When unstrained CdSe (hexagonal, P63mc) is measured, the band gap is 1.74 eV. HSE06@PBE gives wurtzite CdSe (-1.6% biaxial strain parallel to (11-20)) a computed minimum vertical band gap of 1.441 eV.
DFT (LDA) gives ordered Zr0.5Ti0.5Si2 in Amm2 a cell length a of 3.591 Å, a length of lattice vector b of 3.572 Å, a cell length c of 13.95 Å, a density of 4.666 g cm⁻³, a mean nearest-neighbor separation of 2.514 Å and a smallest first-neighbour distance of silicon of 2.387 Å.
PET-OMAD-S (machine-learned potential) gives Al2 In3 N4 Sb1 in Cm a bulk modulus of 114 GPa.
r²SCAN+rVV10 predicts that InGaSeTe in Fmmm (+2.25% biaxial strain in the (001) plane) (remark: doubtful: the gap is so narrow that the bands may be crossed or inverted) has a computed energy gap of 0.0 eV.
PET-OMat-S (machine-learned potential) gives ZrTiO4 in P2/c (-1.2% biaxial strain in the (001) plane) an E(ε) − E(0) of 2.869 meV/atom and an average in-plane stress (σ_xx + σ_yy)/2 (tensile > 0) of -2.904 GPa.
DFT (PBEsol) predicts that Ag1 Ni2 Sn1 in Pmm2 has a formation energy of 0.0 eV per atom.
GFN1-xTB (tight binding) gives hexagonal BN an average electron effective mass of 0.71 m0.
DFT (PBEsol) predicts that TaNbW2 in P2/m has a cell length a of 2.779 Å, a length of lattice vector b of 4.530 Å, a cell length c of 5.307 Å, a density of 16.19 g cm⁻³, a mean nearest-neighbor separation of 2.771 Å and a lattice parameter β (conventional cell) of 99.93 deg.
Experimentally, NiSe (phase not stated) has a formation enthalpy of -14.1 kcal/mol (298 K). DFT (r2SCAN) predicts that hexagonal NiSe in P6_3/mmc has a formation energy of -0.3 eV per atom.
Experiment gives ZnO (P63mc) a volume of 11.90 Å³/atom (298 K, diffraction). PBE+D3(BJ) gives body-centered tetragonal ZnO a cell volume per atom of 13 Å^3/atom.
DFT (LDA) predicts that Cu1 O4 Sn3 in P4mm has a density of states within about 0.2 eV of the Fermi energy of 0.217 states/eV per atom.
DFT (PBE) predicts that β-pyrochlore CsW2O6 (+2% biaxial strain parallel to (001)) has a density of 6.783 g cm⁻³, a mean nearest-neighbor separation of 2.101 Å, a smallest first-neighbour distance of cesium of 3.254 Å, a longest center-to-vertex distance in the Cs coordination polyhedron of 3.386 Å and an ε_zz (z normal to the (001) plane) of -1.444 %.